{"formula": "trigonal Zn15CdS10Te6", "sg": "P3m1, no. 156", "case": "middle dopant pair", "xc": "hybrid DFT (HSE06)", "calculated largest spacing between adjacent energy levels near the Fermi level [eV]": 1.115, "calculated energy separation between the highest filled and lowest empty states [eV]": 1.115, "E_int of the pair (< 0 for attraction) [eV]": -0.037}
{"formula": "rhombohedral ScZn3AlO6", "sg": "R3m, no. 160", "case": "neutral Al on the Zn site (site 2 of 3), simulation box of 33 atoms", "xc": "hybrid DFT (HSE06)", "remark": "doubtful: the k-mesh, or the interpolation on it, may be too coarse", "calculated largest spacing between adjacent energy levels near the Fermi level [eV]": 3.345}
{"formula": "orthorhombic SnGe2Si3N8", "sg": "Imm2, no. 44", "case": "N-site P (next to 2 Ge and 2 Si), 1 of 16 replaced", "xc": "hybrid DFT (HSE06)", "calculated largest spacing between adjacent energy levels near the Fermi level [eV]": 1.709, "calculated energy separation between the highest filled and lowest empty states [eV]": 1.709}
{"formula": "tetragonal Al2SSe2", "sg": "I41md, no. 109", "case": "S-site Cl, 1 of 6 replaced", "xc": "DD-PBE0", "remark": "doubtful: a missing or small moment may come from starting with too little spin, or none", "calculated largest spacing between adjacent energy levels near the Fermi level [eV]": 2.773, "total magnetization of the cell [μ_B]": 0.000, "maximum local spin moment [μ_B]": 0.000}
{"formula": "trigonal GeSb4Se7", "sg": "P-3m1, no. 164", "xc": "hybrid DFT (HSE06)", "calculated largest spacing between adjacent energy levels near the Fermi level [eV]": 0.387, "calculated energy separation between the highest filled and lowest empty states [eV]": 0.387}
{"formula": "La2Se3", "sg": "R-3c", "case": "P substituting for Se, 16.7% P", "xc": "TM", "calculated largest spacing between adjacent energy levels near the Fermi level [eV]": 1.372, "calculated energy separation between the highest filled and lowest empty states [eV]": 0.426, "experiment": "undoped La2Se3 (I-43d): band gap 2.3 eV"}
{"formula": "tetragonal spinel GeCu2O4", "case": "Ge-site Si, 1 of 4 replaced", "xc": "PBE0", "calculated largest spacing between adjacent energy levels near the Fermi level [eV]": 3.992, "calculated energy separation between the highest filled and lowest empty states [eV]": 3.992, "total magnetization of the cell [μ_B]": 0.000, "maximum local spin moment [μ_B]": 0.764}
{"formula": "orthorhombic ZrIBr2", "sg": "Amm2, no. 38", "case": "Br-site S (site 1 of 3), 1 of 16 replaced", "xc": "HSE06+D3(BJ)", "remark": "doubtful", "calculated largest spacing between adjacent energy levels near the Fermi level [eV]": 0.746}
{"formula": "Mg2Zn2S3Se", "sg": "Pm", "case": "neutral Mg vacancy (next to 4 S), 32-atom cell", "xc": "hybrid DFT (HSE06)", "calculated largest spacing between adjacent energy levels near the Fermi level [eV]": 3.103, "calculated energy separation between the highest filled and lowest empty states [eV]": 0.000, "total magnetization of the cell [μ_B]": 2, "maximum local spin moment [μ_B]": 0.408}
{"formula": "YPSe", "sg": "Cm", "case": "C substituting for P (site 1 of 2), 1 in 10", "xc": "hybrid DFT (HSE06)", "calculated largest spacing between adjacent energy levels near the Fermi level [eV]": 0.249, "calculated energy separation between the highest filled and lowest empty states [eV]": 0.000}
{"formula": "tetragonal ZrO2", "case": "Zr-site Ni, 1 of 8 replaced", "xc": "hybrid DFT (HSE06)", "remark": "doubtful", "calculated largest spacing between adjacent energy levels near the Fermi level [eV]": 3.133, "experiment": "undoped ZrO2 (tetragonal, P42/nmc): band gap 5.8 eV"}
{"formula": "wurtzite-stannite Cu2CdSiS4", "case": "Cu-site Se, 1 of 8 replaced", "xc": "B3PW91", "calculated largest spacing between adjacent energy levels near the Fermi level [eV]": 1.665, "calculated energy separation between the highest filled and lowest empty states [eV]": 0.997, "total magnetization of the cell [μ_B]": 1, "maximum local spin moment [μ_B]": 0.326, "experiment": "undoped Cu2CdSiS4 (Pmn21): band gap 2.52 eV (powder, UV/Vis/NIR diffuse reflectance)"}
{"formula": "tetragonal CsKPdH4", "sg": "I-4m2, no. 119", "case": "neutral interstitial H, simulation box of 56 atoms", "xc": "AM05", "remark": "doubtful", "calculated largest spacing between adjacent energy levels near the Fermi level [eV]": 1.027}
{"formula": "tetragonal BeCN2", "sg": "I-42d, no. 122", "xc": "hybrid DFT (HSE06)", "calculated largest spacing between adjacent energy levels near the Fermi level [eV]": 5.887, "calculated energy separation between the highest filled and lowest empty states [eV]": 5.887}
{"formula": "MgCdZn2Te4", "sg": "R3m", "xc": "DFT (PBEsol)", "calculated largest spacing between adjacent energy levels near the Fermi level [eV]": 0.900, "calculated energy separation between the highest filled and lowest empty states [eV]": 0.900}
{"formula": "trigonal SrRuOsO6", "sg": "P312, no. 149", "case": "O-site N, 16.7% N-doped", "xc": "evGW0@r2SCAN", "remark": "doubtful", "calculated largest spacing between adjacent energy levels near the Fermi level [eV]": 0.747, "calculated energy separation between the highest filled and lowest empty states [eV]": 0.747}